Simulation summary

## KCa2PdH5 (I4/mcm, no. 140)
r2SCAN results
ρ: 3.07 g/cm^3
E_hull (compound itself excluded from the hull): 36 meV atom⁻¹
cohesive energy per atom: 2.84 eV/atom

## trirutile Al2TeO6, v(O)⁰ center, O-rich limit
r2SCAN results
formation energy: 3.49 eV

## CoInO3 (P21/m, no. 11)
r2SCAN+U results
E_f: -1.51 eV/atom

## ThSbCl (P4/nmm, no. 129)
r2SCAN+D4 results
E_f: -1.64 eV/atom

## Ba3Ca2LaSi3 (P4/nmm, no. 129)
PBE results
volume: 34.0 Å3/atom

## ThSiSe (I4/mmm)
r2SCAN results
E_f: -1.35 eV/atom

## TmAgSe2 (P212121, no. 19), H(i) center
r2SCAN, against HSE06's band edges results
remark: 4f levels left out
distance of the deepest charge transition level from the closer band edge: 0.90 eV
donor CTL below the CB minimum: 0.90 eV
H_i acceptor level above the VBM: 1.12 eV

## LuPtTe (P4/nmm, no. 129)
r2SCAN+rVV10 results
E_f: -1.16 eV/atom

## GaN: GaN with 2 N added, in charge state +1, structure a12789
Our DFT code (PBEsol) results
ΔE vs. initial structure: -0.29 eV

## Li5AlO4 (Pmmn)
r2SCAN results
volume: 9.2 Å3/atom
experiment: volume 9.35 Å³/atom (diffraction)

## Ra2RuH6 (P63mc, no. 186)
r2SCAN+rVV10 results
net spin moment: 0.00 μ_B/atom

## clinopyroxene CaZnGe2O6, pH: 7
a Pourbaix diagram (r2SCAN, with tabulated energies of ions and oxides) results
energy above the Pourbaix hull at pH = 7 and E = 1.23 V: 0.09 eV/atom
proportion of atoms other than O and H forming aqueous or gaseous species at 1.23 V and pH 7: 100 %
volume of oxygen-bearing solid decomposition products relative to the original volume at 1.23 V and pH 7: 0.0

## methylmethoxysilane at a temperature of 150 °C
B3LYP-D3(BJ) energies with OrbMol vibrations in transition-state theory and a hole-coating simulation results
decimal logarithm of the fractional coverage on the more slowly coated surface: -4.08

## orthorhombic SrHfO3 (Pnma, no. 62)
DD-r2SCANH with spin-orbit coupling results
DD-r2SCANH minimum direct gap minus fundamental gap: 0.00 eV

## BaCdOSe (P63mc, no. 186)
r2SCAN results
volume: 25.5 Å3/atom

## BaMg2I6 (P-31m, no. 162)
r2SCAN+rVV10 results
ρ: 4.29 g/cm^3
E_hull (compound itself excluded from the hull): 78 meV atom⁻¹

## PdGa (Pm-3m, no. 221)
r2SCAN results
volume: 14.6 Å3/atom
experiment: PdGa (P213): volume 14.68 Å³/atom (295 K, diffraction)

## Ga2In2As3P system at a strain level of +0.5 percent
PBEsol results
energy of formation from the binary constituents: 36.4 meV atom⁻¹

## YPt2Si2 (C2/m)
PBEsol results
net spin moment: 0.00 μ_B/atom

## Mg10Pd9Au2 (P-3, no. 147)
r2SCAN results
net spin moment: 0.00 μ_B/atom

## TlSbF8 (Cmmm, no. 65)
HSE06 results
theoretical E_g (direct): 5.23 eV

## LiZn2AlTe4 (Pnma, no. 62)
r2SCAN+rVV10 results
volume: 29.1 Å3/atom

## UWO6 (P4), (110) surface
r2SCAN results
semilocal ionization energy: 8.94 eV
electron affinity χ from a semilocal functional: 6.82 eV

## Y2Ru2SnC (Immm)
r2SCAN results
volume: 20.2 Å3/atom

## LaBi2O4I (P4/mmm, no. 123)
HSE06+D3 results
net spin moment: 0.00 μ_B/atom

## HfSi2 (Fddd, no. 70), (001) face
r2SCAN results
work function φ: 3.44 eV
experiment: HfSi2 (Cmcm): work function 4.51 eV (298 K)

## CsRbO (R-3m, no. 166)
rev-vdW-DF2 results
volume: 31.4 Å3/atom

## cubic ZrP, (100) face
r2SCAN+rVV10 results
work function φ: 3.80 eV

## TaCo2Ni (C2/m, no. 12)
r2SCAN results
maximum atomic magnetic moment μ_max: 1.07 Bohr magnetons
magnetic polarization J: 0.32 T
abs((N_↑ − N_↓)/(N_↑ + N_↓)) at E_F: 24 %
energy change from FM to the most stable non-FM ordering: 16 meV per magnetic atom

## Ba2PtAg (P21/m, no. 11), (001) face
r2SCAN results
work function φ: 1.89 eV

## Si, doped with 10^17.2 cm⁻³ Ga, grown at 450 °C
VASP (PBEsol) results
log10 of the hole concentration in cm⁻³: 17.17
acceptor transition level relative to the VBM: 0.0362 eV

## Bi2Si6O15 (P63/m)
PBE0 results
theoretical E_g: 7.07 eV